Task: estimate the r²SCAN+rVV10 result for C3Ge2Si (space group P3m1, trigonal).
Answer: DOS within ~0.2 eV of EF 0.186 states/eV per atom

Q: What does DFT (PBE) give for AlIn2O6Sc (space group R3, rhombohedral)?
A: The single-crystal elastic constant C33 is 240.6 GPa, the single-crystal elastic constant C44 is 68.67 GPa, the polycrystalline Poisson's ratio ν (Hill average) is 0.312, the isotropic aggregate VP is 6.877 km/s, the polycrystalline shear wave velocity is 3.592 km/s and the Debye temperature derived from elastic moduli is 527.2 K.

Q: What does WC give for cubic perovskite calcium tin oxide (space group Pm-3m, cubic)?
A: The CBM effective mass is 0.18 m0.

Task: estimate the DFT (PBE) result for cubic SbTi3.
Answer: V/N 18 Å³/atom
Experimentally, it has a volume of 17.76 Å³/atom (diffraction).

Task: estimate the DFT (PBE) result for CNTaTi (space group P3m1, trigonal).
Answer: V/N 11 Å³/atom

Task: estimate the SevenNet-0 (machine-learned potential) result for ZnHgSeTe (space group Pmm2) (+0.5% biaxial strain in the (100) plane) (remark: without LO-TO splitting).
Answer: highest Γ-point phonon frequency 157 cm^-1

Task: estimate the WC result for alpha-cobalt metal (space group P63/mmc, hexagonal) ((0001) biaxial strain, ε = +0.8%).
Answer: DOS within ~0.2 eV of EF 0.823 states/eV per atom, spin polarization around the Fermi energy -62.79 % and maximum local spin moment 1.602 μB
Measurements on unstrained Co (P63/mmc) find an ordered moment of 1.71 μB (powder, for Co).

Task: estimate the DFT (PBEsol) result for Co2PdPt3Si3 (space group Amm2, orthorhombic) (+2.25% strain applied along the [100] axis).
Answer: V/N 13 Å³/atom

Q: What does HSEsol give for a two-dimensional structure of tin(IV) selenide?
A: The conduction band minimum below the vacuum level is 5.2 eV.

Q: What does MACE-MPA-0 (machine-learned potential) give for Na3S3SbSe (space group R3m, rhombohedral) ((0001) biaxial strain, ε = -1.5%)?
A: The V/N is 25 Å³/atom.

Task: estimate the PET-OMat-S (machine-learned potential) result for PtNiSi2 (space group Pm).
Answer: V/N 13 Å³/atom

Q: What does vdW-DF-cx give for CdSnHg2Se4 (space group Pmmm) (-3% biaxial strain in the (001) plane) (remark: doubtful: the k-mesh, or the interpolation on it, may be too coarse)?
A: The DOS within ~0.2 eV of EF is 0.188 states/eV per atom.

Q: What does SevenNet-0 (machine-learned potential) give for AuCu3-type In3Y?
A: The isotropic aggregate VP is 3.083 km/s, the polycrystalline shear wave velocity is 1.274 km/s and the Debye temperature derived from elastic moduli is 146.4 K.

Task: estimate the DFT (PBE) result for AgSeTl (space group Pnma, orthorhombic).
Answer: formation energy from the elements -0.2 eV per atom
As measured, it has a formation enthalpy of -74.3 kJ/mol (298 K, EMF).

Q: What does Stillinger-Weber (force field) give for CdS2Zn (space group P3m1, trigonal) (in the CdZnSe2 lattice)?
A: The compression modulus is 52 GPa.

Task: estimate the DFT (PBEsol) result for RbKCa2F6 (space group Fm-3m).
Answer: formation energy from the elements -3.4 eV per atom